Calculated properties

crystal  space group  theory  result  measured
LiCuGa2Te4  I-4  HSE06  calculated least direct gap 1.84 eV; calculated band gap with spin-orbit coupling 1.56 eV; calculated least direct gap with spin-orbit coupling 1.59 eV  -
CdGeI4  C2/m, No. 12  HSE06  calculated least direct gap 2.87 eV; calculated band gap with spin-orbit coupling 2.61 eV; calculated least direct gap with spin-orbit coupling 2.75 eV  -
MnTi4Se8  R-3m  HSE06  calculated least direct gap 0.29 eV  -
BaMgS2  Cmcm, No. 63  r2SCAN+rVV10  calculated least direct gap 2.76 eV  -
Ba2BiInS5  Cmc21  GW (G0W0@r2SCAN)  calculated least direct gap 3.05 eV; quasiparticle weight at valence top 0.77; quasiparticle weight at conduction bottom 0.80; calculated band gap with spin-orbit coupling 2.45 eV; calculated least direct gap with spin-orbit coupling 2.89 eV  band gap 1.55 eV (UV-vis-NIR optical absorption)
SrYbAsI  R3m, No. 160  HSE06  calculated least direct gap 1.49 eV; calculated band gap with spin-orbit coupling 0.90 eV; calculated least direct gap with spin-orbit coupling 0.96 eV  -
NaCeMnWO6  R3m, No. 160  r2SCAN+U  calculated least direct gap 1.41 eV; calculated band gap with spin-orbit coupling 1.35 eV  -
RbC6O2Br4  P2_12_12_1, No. 19  HSE06  calculated least direct gap 2.51 eV  -
FrTlF2  C2/m  r²SCAN  calculated least direct gap 4.20 eV; calculated band gap with spin-orbit coupling 3.94 eV; calculated least direct gap with spin-orbit coupling 4.04 eV  -
PbZrV2O8  P-3m1, No. 164  HSE06  calculated least direct gap 4.57 eV; calculated band gap with spin-orbit coupling 4.42 eV; calculated least direct gap with spin-orbit coupling 4.52 eV  -
MoP2O7  C2/c, No. 15  HSE06  calculated least direct gap 1.78 eV  -
C8H4Cl2S8  C2/m, No. 12  HSE06  calculated least direct gap 0.23 eV; calculated band gap with spin-orbit coupling 0.10 eV; calculated least direct gap with spin-orbit coupling 0.23 eV  -